Computed values

| Crystal | Symmetry | Functional | Result | lab value |
|---|---|---|---|---|
| chalcostibite copper antimony disulfide | Pnma, No. 62 | HSE06 | calculated least direct gap 1.68 eV; calculated band gap with spin-orbit coupling 1.61 eV; calculated least direct gap with spin-orbit coupling 1.64 eV | smallest direct gap = 1.41 eV (orthorhombic chalcostibite, powder, UV-VIS-NIR diffuse reflectance), band gap = 1.5 eV |
| LiCuPa2S5 | Cmc21 | HSE06 | calculated least direct gap 0.65 eV | - |
| BaP4Te2 | Pnma | HSE06 | calculated least direct gap 1.85 eV; calculated band gap with spin-orbit coupling 1.65 eV; calculated least direct gap with spin-orbit coupling 1.79 eV | - |
| trigonal AgZnScCl6 | P-31c | r2SCAN | calculated least direct gap 3.20 eV | - |